B-Ta₂O₅ was studied in r2SCAN+rVV10, where its computed smallest direct gap equals 3.788 eV. Experiment gives Ta2O5 (Amm2) a band gap of 4.0 eV (powder, diffuse reflectance). Within HSE06@PBE, PI₃ (R-3) is found to have a computed smallest direct gap of 2.943 eV. LiInW₂O₈ (C2/c) (+4.5% shear strain between [100] and [010]) was studied in HSE06@PBE, where its computed smallest direct gap equals 5.027 eV. Bi2Sb2Se3STe2 (Pm) was studied in DFT (LDA), where its computed smallest direct gap equals 0.370 eV.